formula  symmetry  case  method  remark  result  lab value
MnCo2Al3  P4/mmm  -  GGA-PBEsol  -  volume per atom 12 Å³ per atom  -
monoclinic AsS2  C2/m, #12  +2% uniaxial strain along [010], other dimensions held  rev-vdW-DF2  -  directional harmonic mean hole mass ⟨1/m_h*⟩⁻¹ 0.441 m₀; strain energy E_s 2.316 meV per atom; axial stress under uniaxial loading (tensile positive) 1.648 GPa  -
rhombohedral In8As7Sb  R3, #146  +3% uniaxial strain along [11-20]  GGA-PBEsol  -  computed energy band gap 0.0 eV  -
monoclinic V2Zr2C3  C2/m, #12  -  PBEsol+DMFT  -  largest lasting magnetic moment of any d shell in the paramagnetic regime 0.101 μB; maximum instantaneous local moment of a d shell 1.738 μB; effective mass enhancement 1.118  -
rhombohedral Al3N2As  R32, #155  -  DFT-LDA  doubtful: it includes the strain energy of another functional's geometry  formation energy per atom -0.7 eV atom⁻¹  -
Ti3VO8  C222  -  DFT-LDA  -  net spin moment 0.1 μB per atom  -
rhombohedral potassium niobate  R3m, #160  -3% biaxial strain in the (11-20) plane  r2SCAN+D3(BJ)  -  volume per atom 12 Å³ per atom  unstrained KNbO3 (P4mm): volume 12.98 Å³/atom (diffraction)
orthorhombic Al3PtMn2  Pmmm, #47  spins up-up-down-down  DFT-LDA  -  average DOS within approximately ±0.4 eV of the Fermi level 0.656 states/eV per atom; highest spin magnetic moment among all atomic sites 1.581 μB  -
orthorhombic GaNiAu4  Cmmm, #65  -  HSE12  -  average DOS within approximately ±0.2 eV of the Fermi level 0.266 states/eV per atom  -
orthorhombic ZnCo  Pmmn, #59  -  GGA-PBEsol  -  net spin moment 0.6 μB per atom  -
tetragonal BaSrTi2O6 (BST50)  P4mm, #99  -  PET-OMAD-S (machine-learned potential)  -  volume per atom 12 Å³ per atom  -
orthorhombic Sn5Ti3  Pmmm, #47  on the lattice of Ti3In5  GGA-PBEsol  -  computed energy band gap 0.0 eV  -
rhombohedral Sc2SbAs  R-3m, #166  -  OFR2  -  average DOS within approximately ±0.2 eV of the Fermi level 0.166 states/eV per atom; mean magnitude of the group velocity on the Fermi surface 6.529 10⁵ m/s  -
rhombohedral SiCl3  R-3, #148  at 1.5 GPa  HSEsol  -  computed lowest direct bandgap 6.357 eV; median optical excitation energy 11.00 eV  -
cubic SnFe3  Pm-3n, #223  -  GGA-PBEsol  -  volume per atom 13 Å³ per atom  SnFe3 (P63/mmc): volume 13.98 Å³/atom (diffraction)
monoclinic H8Mn3P2O12  P21/c, #14  -  r2SCAN meta-GGA  not the ground state; doubtful  directional harmonic mean hole mass ⟨1/m_h*⟩⁻¹ 5.883 m₀  -